Computed values

At the r2SCAN+rVV10 level, LiAs3O4Br2 in Pc shows an average volume per atom of 17.3 Å³/atom.
At the r2SCAN+rVV10 level, monoclinic RbSb₂ in C2/m shows an average volume per atom of 40.0 Å³/atom.
According to r²SCAN, rhombohedral Ru₇Sb₃Ti₅ in R3m has an RMS Fermi velocity vF,rms of 1.28 10⁵ m/s.
According to r²SCAN, BAsO3 in Cc has a computed Eg of 4.94 eV.
At the r2SCAN+D4 level, orthorhombic FNO in Pnma shows an average volume per atom of 14.2 Å³/atom.
In the lab, O2Te (P41212) shows a cohesive energy of 3.57 eV per atom (heats of formation). In the lab, O2Te (tetragonal, P41212) shows a density of 5.99 g/cm³ (298 K, X-ray density). According to r²SCAN, tetragonal O₂Te in P-42₁m has a crystal density of 5.00 g/cm3, an energy above the convex hull of competing phases of 7 meV/atom and a crystal binding energy relative to isolated atoms of 3.70 eV/atom.
According to r2SCAN+rVV10, trigonal F₆Mg₂Pb in P-31m has a static k value of 8.9.
At the r2SCAN, averaged at 300 K level, tetragonal AlMg₄PS₄ in I-4 shows a mean hole effective mass mh* of 7.33 m₀.
At the r2SCAN+rVV10 level, monoclinic Ba₂O₆SnTh in C2/m shows a magnetization M of 0.00 μB per atom.
At the GGA-PBEsol level, cubic AsPb in Fm-3m shows a crystal density of 9.14 g/cm3 and a DOS(EF) of 0.43 per eV per atom.
According to HSE06 with spin-orbit coupling, cubic Mg₃OPb in Pm-3m has a bandgap calculated using HSE06 with SOC of 0.00 eV and an E_inv (HSE06, negative for inverted bands) of -0.75 eV.
According to GGA-PBEsol, hexagonal ReZn in P-6m2 has an E_f of 0.01 eV/atom.
At the r²SCAN level, rhombohedral AlO₃Rh in R-3 shows a crystal density of 6.14 g/cm3, an energy above the convex hull of competing phases of 103 meV/atom and a crystal binding energy relative to isolated atoms of 5.53 eV/atom.
According to r²SCAN, rhombohedral BiInSe₂ in R-3m has an E_f of -0.43 eV/atom.
At the linear response in r2SCAN level, cubic LiSe₈Sn₄ in F-43m shows an electron-phonon coupling parameter λel-ph of 0.46.
At the r²SCAN level, tetragonal PdPtZn₆ in P4/mmm shows an average volume per atom of 13.9 Å³/atom.
At the r2SCAN+rVV10 level, monoclinic Hg₃O₄S in Cm shows an E_f of -0.93 eV/atom.
According to DD-r2SCANH with spin-orbit coupling, monoclinic C₄CdMgN₄S₄ in P2₁ has a DD-r²SCANH Eg(min. direct) − Eg(fundamental) of 0.00 eV.
At the r²SCAN level, Ag4BrCl3 in Pm-3m shows an electron density-of-states effective mass of 0.272 m₀, a lightest principal electron mass of 0.275 m₀, an electron effective mass in the heaviest direction of 0.275 m₀, a vertical energy gap from the conduction band edge to the next band up of 1.30 eV, a hole density-of-states effective mass of 1.719 m₀ and a minimum eigenvalue of the hole effective-mass tensor of 0.778 m₀.
According to r²SCAN, tetragonal H₅K₂Pd in I4/mmm has an average volume per atom of 16.1 Å³/atom.
According to GGA-PBE, orthorhombic Li₂PdSe₂ in Immm has a computed minimum vertical gap between the valence and conduction bands of 0.92 eV.
Experiment gives SiZr2 (I4/mcm) a volume of 19.39 Å³/atom (diffraction). At the r2SCAN+rVV10 level, tetragonal SiZr₂ in I4/mcm shows an average volume per atom of 19.3 Å³/atom.
At the r²SCAN level, half-Heusler LuPtSb shows a κL(isotopically pure)/κL(natural) − 1 (r2SCAN, 300 K) of 0.5 %.
At the r²SCAN level, monoclinic LaRuSi₂ in P2₁/m shows an E_f of -0.88 eV/atom.